DFT results

Co1 P1 Se1 [P2$_1$/c], 3 GPa by PET-OMAD-S (machine-learned potential) => volume 14.2 Å³ per atom
C3 Mo1 Si1 Ti1 [P3m1] by HSE06 => volume 11.9 Å³ per atom
Hg1 Mn5 S4 Se2 [P3m1] by r2SCAN => volume 24.1 Å³ per atom
Zn2Hg2SSe3 [P3m1], +1.6% biaxial strain in the (0001) plane by GAM => volume 28.2 Å³ per atom
Al4 Co5 Ni1 Ti2 [I4/mmm] by r²SCAN+rVV10 => volume 11.8 Å³ per atom
Cd2 S2 Te3 Zn3 [R3m] by HSE06 => volume 27.5 Å³ per atom
C10H6S2 [P-1], at 4 GPa by rVV10 => volume 9.5 Å³ per atom [experimental value: C10H6S2 (P-1) at ambient pressure: volume = 11.80 Å³/atom (298 K, diffraction)]
Hg1 Pb1 Sn2 Te4 [P2/m] by PET-OMat-S (machine-learned potential) => volume 32.6 Å³ per atom